Computed values

| Formula | Symmetry | System | Theory | Remark | Mean atomic volume [Å^3/atom] | measured |
|---|---|---|---|---|---|---|
| L10 VIr | P4/mmm | - | hybrid DFT (HSE06) | - | 13 | volume = 13.79 Å³/atom (diffraction) |
| Si3 Sn1 | P4̄m2 | - | HSE12 | - | 23 | - |
| Hg1 Na2 S2 | I4/mmm | - | DFT-PBEsol | - | 26 | - |
| B2NP | Pmn21 | -2.25% uniaxial strain along [010] | PBEsol+D3 | - | 8 | - |
| Ag3 Zr1 | P6₃/mmc | - | EAM (force field) | - | 18 | - |
| wurtzite GaN | P6₃mc | +1.2% [11̄00] uniaxial strain | GFN1-xTB (tight binding) | - | 13 | unstrained GaN (P63mc): volume = 11.52 Å³/atom (diffraction) |
| Ba2AlTaO6 | Fm-3m | at 5 GPa | DFT (r2SCAN) | - | 12 | - |
| Ir1 Ru1 W2 | I4/mmm | - | DFT (r2SCAN) | - | 15 | - |
| Hf2 S2 Se4 Sn1 | P3m1 | - | rev-vdW-DF2 | - | 24 | - |
| Cs3Au3P2 | R-3m | - | SCAN+rVV10 | - | 32 | - |
| K1 Lu1 Se2 | P3̄m1 | -1% (101̄0) biaxial strain | DFT (r2SCAN) | - | 28 | - |
| Al3 In1 N1 Sb3 | R3m | - | DFT-PBEsol | - | 25 | - |
| Ga1 In1 N1 Sb1 | R3m | - | DFT-PBEsol | - | 20 | - |
| Al3 As1 P2 | I4̄m2 | +1% (001) biaxial strain | SCAN | - | 21 | - |
| B1 C1 Na1 | P6₃/mmc | - | vdW-DF3-opt1 | - | 9 | - |
| Al1 As1 B1 N1 | R3m | -1% (112̄0) biaxial strain | DFT-PBEsol | - | 12 | - |
| Al1 Hf1 N4 W2 | P3m1 | - | r2SCAN+SOC | - | 12 | - |
| Al1 O3 Y1 | Imma | -2% [100] uniaxial strain | SCAN+rVV10 | - | 10 | unstrained Al1 O3 Y1 (P63/mmc): volume = 12.34 Å³/atom (diffraction) |
| Eu1 Si1 Zn1 | P6₃/mmc | - | HISS | - | 23 | volume = 23.02 Å³/atom (diffraction) |
| D03 Cu₃Al | - | -1% [001] uniaxial strain | mBEEF | - | 12 | - |
| SrGeSn2O6 | Imm2 | - | DFT (r2SCAN) | doubtful: this method may have relaxed the cell to another structure than the given one | 13 | - |
| As1 Lu2 O8 P1 | I4̄m2 | - | DFT-PBEsol | - | 12 | - |
| Ag1 Al2 Cu3 | Cmmm | - | SevenNet-0 (machine-learned potential) | - | 14 | - |
| BaCaBiF | P4/nmm | - | r2SCAN+D3(BJ) | - | 30 | - |